Simulation summary

PBEsol gives β-SiC (-3.6% (001) biaxial strain) a V/N of 9.8 A^3/atom. In experiments on unstrained SiC (F-43m), the volume is 10.35 Å³/atom (diffraction).
r2SCAN predicts that rock salt ZrC (Fm-3m) (1.5 GPa) has a V/N of 13.0 A^3/atom. In the lab, ZrC (Fm-3m) at ambient pressure shows a volume of 12.98 Å³/atom (298 K, diffraction).